{"formula": "TlAgTe", "sg": "Pnma", "xc": "hybrid DFT (HSE06)", "computed minimum direct band gap [eV]": 1.22, "computed fundamental gap including spin–orbit effects [eV]": 0.81}
{"formula": "KCO", "sg": "I4/mmm", "xc": "hybrid DFT (HSE06)", "computed minimum direct band gap [eV]": 3.62}
{"formula": "tetragonal Li₂ZnO₂", "sg": "P-4m2", "xc": "hybrid DFT (HSE06)", "computed minimum direct band gap [eV]": 4.51}
{"formula": "Cs2NaBi", "sg": "P63/mmc", "xc": "hybrid DFT (HSE06)", "computed minimum direct band gap [eV]": 0.61}
{"formula": "monoclinic Na₂Sb₄O₇", "sg": "C2/c", "xc": "DFT (r2SCAN)", "computed minimum direct band gap [eV]": 3.58}
{"formula": "trigonal RbSnSiH", "sg": "P3m1", "xc": "hybrid DFT (HSE06)", "computed minimum direct band gap [eV]": 1.55, "mass per unit volume [g/cm³]": 3.71, "energy relative to competing phases [meV per atom]": 55}
{"formula": "monoclinic Zr₃Po₃Cl₁₄", "sg": "P2", "xc": "HSE06+D3", "computed minimum direct band gap [eV]": 1.83, "mass per unit volume [g/cm³]": 4.08, "energy relative to competing phases [meV per atom]": 48}
{"formula": "AuBr", "sg": "P42/ncm", "experimental value": "AuBr (tetragonal): density = 8.2 g/cm³ (298 K)", "xc": "HSE06+D3", "computed minimum direct band gap [eV]": 2.73, "mass per unit volume [g/cm³]": 8.56}
{"formula": "orthorhombic NaIn₂Cl₃", "sg": "Cmmm", "xc": "hybrid DFT (HSE06)", "computed minimum direct band gap [eV]": 1.82}
{"formula": "LiAlSnSe4", "sg": "I-4", "xc": "hybrid DFT (HSE06)", "computed minimum direct band gap [eV]": 2.53, "computed fundamental gap including spin–orbit effects [eV]": 2.44}
{"formula": "NaPa2TaO8", "sg": "C2", "xc": "r2SCAN+rVV10", "computed minimum direct band gap [eV]": 3.37}
{"formula": "orthorhombic potassium difluorophosphate", "sg": "Pnma", "xc": "hybrid DFT (HSE06)", "computed minimum direct band gap [eV]": 7.42}
{"formula": "LiICl4", "sg": "P-1", "xc": "hybrid DFT (HSE06)", "computed minimum direct band gap [eV]": 3.27}
{"formula": "orthorhombic Cs₂MgH₄", "sg": "Pnma", "xc": "hybrid DFT (HSE06)", "computed minimum direct band gap [eV]": 4.88}
{"formula": "orthorhombic Ca₂HgAs₂", "sg": "Cmc2₁", "xc": "hybrid DFT (HSE06)", "computed minimum direct band gap [eV]": 0.93}
{"formula": "Cd3PI3", "sg": "Pmm2", "xc": "r2SCAN+rVV10", "computed minimum direct band gap [eV]": 1.82}
{"formula": "Lu2CdS4", "sg": "Fd-3m", "experimental value": "band gap = 2.5 eV (powder, 300 K, optical)", "xc": "hybrid DFT (HSE06)", "computed minimum direct band gap [eV]": 2.14}
{"formula": "trigonal La₃BiO₆", "sg": "P-3m1", "xc": "hybrid DFT (HSE06)", "computed minimum direct band gap [eV]": 3.78, "computed fundamental gap including spin–orbit effects [eV]": 3.11, "mass per unit volume [g/cm³]": 7.48, "energy relative to competing phases [meV per atom]": 68}
{"formula": "monoclinic K₃Na₃(NO₂)Br₅", "sg": "Cm", "xc": "hybrid DFT (HSE06)", "computed minimum direct band gap [eV]": 4.69}
{"formula": "rhombohedral La₂CSe", "sg": "R-3m", "xc": "hybrid DFT (HSE06)", "computed minimum direct band gap [eV]": 0.37}
{"formula": "orthorhombic MgCdSnSe₄", "sg": "Pnma", "xc": "DFT (r2SCAN)", "computed minimum direct band gap [eV]": 1.19}
{"formula": "monoclinic CaRhH₇", "sg": "Cm", "xc": "hybrid DFT (HSE06)", "computed minimum direct band gap [eV]": 4.17}
{"formula": "NaAgY2S4", "sg": "P2/m", "xc": "hybrid DFT (HSE06)", "computed minimum direct band gap [eV]": 3.27}
{"formula": "trigonal mercury telluride", "sg": "P3₂21", "experimental value": "HgTe (F-43m): band gap = 0 eV (a semimetal, at an unstated temperature)", "xc": "hybrid DFT (HSE06)", "computed minimum direct band gap [eV]": 1.27}
{"formula": "Li2HgSnTe4", "sg": "I-4", "xc": "hybrid DFT (HSE06)", "computed minimum direct band gap [eV]": 1.77}
{"formula": "Zr2N2S", "sg": "P63/mmc", "xc": "hybrid DFT (HSE06)", "computed minimum direct band gap [eV]": 2.63}
{"formula": "rhombohedral hexalithium uranate", "sg": "R-3m", "xc": "DFT (r2SCAN)", "computed minimum direct band gap [eV]": 2.39}
{"formula": "orthorhombic lead bromochloride", "sg": "Pmn2₁", "xc": "DFT (r2SCAN)", "computed minimum direct band gap [eV]": 3.45}
{"formula": "Cd(BH4)2", "sg": "I41/acd", "xc": "hybrid DFT (HSE06)", "computed minimum direct band gap [eV]": 5.55}
{"formula": "h-lithium borohydride", "xc": "hybrid DFT (HSE06)", "computed minimum direct band gap [eV]": 8.50}
{"formula": "orthorhombic BaHgGeS₄", "sg": "Ama2", "xc": "hybrid DFT (HSE06)", "computed minimum direct band gap [eV]": 2.99}
{"formula": "orthorhombic HfGeTe₄", "sg": "Cmc2₁", "xc": "hybrid DFT (HSE06)", "computed minimum direct band gap [eV]": 0.92}